Calculated properties

C$_2$NbTi in I4$_1$/amd | r²SCAN | lowest optical phonon at the zone centre (negative if imaginary): 225.7 cm⁻¹
magnesium oxide (MgO) in Fm-3m | PBE+D3 | theoretical smallest direct gap: 4.682 eV; vs lab value: band gap 7.7 eV (direct, optical)
CSTi$_2$ MAX phase, under biaxial strain of +2% in the (0001) plane, other dimensions fixed | PET-OMat-S (machine-learned potential) | energy relative to the unstrained cell: 12.55 meV/atom | mean in-plane stress, positive in tension: 7.756 GPa
AsMo$_2$P in P-6m2, fixed Ta$_2$AsP cell | r²SCAN | phonon-limited resistivity at 300 K: 19.2 μΩ cm
AsCl$_6$Li in R-3 | GGA-PBEsol (remark: doubtful) | mean electron effective mass: 0.86 m_e
Si$_3$Sn in R3m | LDA (remark: doubtful: it includes the strain energy of another functional's geometry) | formation energy: 0.13 eV/atom
hcp Li in P63/mmc | GGA-PBEsol | phonon-limited resistivity at 300 K: 10.0 μΩ cm; vs lab value: Li (bcc, Im-3m): resistivity 9.26 μΩ cm
B1 rubidium chloride, at 1 GPa | GGA-PBEsol | Poisson's ratio (Hill average): 0.316 | longitudinal speed of sound in a polycrystal: 3.337 km/s | transverse speed of sound in a polycrystal: 1.732 km/s | elastic Debye temperature: 179.7 K; vs lab value: RbCl (B1, Fm-3m) at ambient pressure: longitudinal speed of sound 3.09 km/s (polycrystal); RbCl (Fm-3m) at ambient pressure: transverse speed of sound 1.66 km/s (at 298 K), Debye temperature 165 K; RbCl (rock salt, Fm-3m) at ambient pressure: Poisson's ratio 0.297 (295 K, Hill average from single-crystal stiffnesses, ultrasonic pulse)
BaGeHSc in P-6m2 | GGA-PBEsol | lowest optical phonon at the zone centre (negative if imaginary): 95.34 cm⁻¹
2H-silicon carbide | HSE06@PBE | theoretical band gap: 3.20 eV; vs lab value: band gap 3.2 eV (2H)
Hf2WCN2 in P3m1 | GGA-PBE | density of states within about 0.2 eV of the Fermi level: 0.521 states/eV per atom
cubic indium phosphide in F-43m, (001) in-plane biaxial strain of -1.5% | Vashishta (force field) | volume: 24.9 Å³/atom; vs lab value: unstrained InP (F-43m): volume 25.27 Å³/atom (diffraction)
AlB2-type zirconium diboride in P6/mmm, under biaxial strain of -2.4% in the (11-20) plane, other dimensions fixed | r²SCAN | lowest optical phonon at the zone centre (negative if imaginary): 477.1 cm⁻¹ | electron-phonon coupling constant λ: 0.119 | electrons' mean free path at 300 K: 55.48 nm
Cd$_2$MgSe$_3$ in P3m1 | GGA-PBEsol | theoretical smallest direct gap: 0.944 eV
L21 AlPd$_2$Zr | r²SCAN | volume: 16.6 Å³/atom
beryllium hydride (BeH$_2$) in P3$_1$21 | GGA-PBEsol | mean electron effective mass: 0.58 m_e
B$_6$Mo$_2$Nb in R-3m | GGA-PBE | bulk modulus: 292 GPa
YScIn2N4 in P4mm | GGA-PBEsol | volume: 12.7 Å³/atom
ZrNbCN in P3m1 | GGA-PBE | formation energy: -1.07 eV/atom
L11 CuPt, (0001) in-plane biaxial strain of +1% | GGA-PBEsol (remark: without LO-TO splitting) | highest zone-center phonon frequency: 248 cm-1
C$_2$PtRb$_2$ in P-3m1, (0001) in-plane biaxial strain of +3% | PET-OMat-S (machine-learned potential) | mean lattice thermal conductivity at 300 K: 3.958 W/(m K) | lattice thermal conductivity across the c axis at 300 K: 0.696 W/(m K) | lattice thermal conductivity along the c axis at 300 K: 10.48 W/(m K) | mean lattice thermal conductivity at 300 K with a single isotope of each element: 3.993 W/(m K)
AsBa$_2$Cl in R-3m | GGA-PBEsol (remark: without LO-TO splitting) | highest zone-center phonon frequency: 150 cm-1
AlB$_2$N$_2$P in P3m1, (0001) in-plane biaxial strain of +1.5% | r²SCAN | energy relative to the unstrained cell: 6.066 meV/atom | mean in-plane stress, positive in tension: 6.908 GPa
β′-CuZn, (111) in-plane biaxial strain of -1% | SevenNet-0 (machine-learned potential) | lowest optical phonon at the zone centre (negative if imaginary): 174.4 cm⁻¹